Compound  Space group  Case  Method  Remark  Result  measured
tetragonal AgCd2AlTe4  I-42m, No. 121  -  DFT (PBEsol)  -  elastic Debye temperature 175.0 K  -
orthorhombic GaSF  Pnnm, No. 58  two-dimensional crystal, 3 monolayers  rVV10  -  cleavage energy 0.46 J/m²  -
tetragonal TiNb2As (110) surface  I-4, No. 82  slab thickness = 14.4 Å  DFT (PBEsol)  -  density of states within about 0.2 eV of the Fermi level 0.891 states/eV per atom  -
cubic RuPdZnGa (110) surface  F-43m, No. 216  slab thickness = 8.5 Å  r2SCAN meta-GGA  -  surface energy 1.73 J/m²  -
chalcopyrite CuInSe2  -  platinum substitutional on copper, 1 out of 8  r2SCAN meta-GGA  -  lattice constant a 5.796 Å; lattice constant c 11.79 Å; mean distance from the doped site to its 4 nearest neighbours 2.480 Å; change in volume per atom 0.618 %  -
güggenite (MgCu2O3)  -  -  LDA+U  -  computed band gap 0.00 eV  band gap = 1.0 eV
hexagonal Mg3Y3AgCuZn  P-6, No. 174  neutral antisite magnesium on the yttrium sublattice, supercell of 27 atoms  DFT (PBEsol)  -  density of states within about 0.4 eV of the Fermi level 0.780 states/eV per atom  -
Ti4CoZn3  P4/mmm  -  DFT (PBEsol)  -  lattice constant a 3.020 Å; lattice constant c 12.56 Å; density 6.473 g/cm³; mean distance to the nearest neighbour 2.634 Å; shortest distance between two atoms 2.556 Å  -
cubic Ca6Sn2O  Fm-3m, No. 225  lead substitutional on tin, 1 out of 8  DFT-LDA  doubtful: it includes the strain energy of another functional's geometry  substitution energy 0.21 eV  -
orthorhombic Mo3VTe8  Pmm2, No. 25  neutral tellurium vacancy (site 3 of 4), 24-atom simulation cell, with respect to the elemental phases  r²SCAN+rVV10  doubtful  defect formation energy 2.36 eV  -
tetragonal Cu2InGaS4  I-42m, No. 121  lead substitutional on copper, 1 out of 8  DFT-LDA  -  computed widest gap near the Fermi level 0.281 eV; computed gap between filled and empty levels 0.000 eV  -
trigonal Y9In3N2  P-3m1, No. 164  phosphorus substitutional on nitrogen, 1 out of 4  DFT (PBEsol)  -  density of states within about 0.4 eV of the Fermi level 0.678 states/eV per atom  -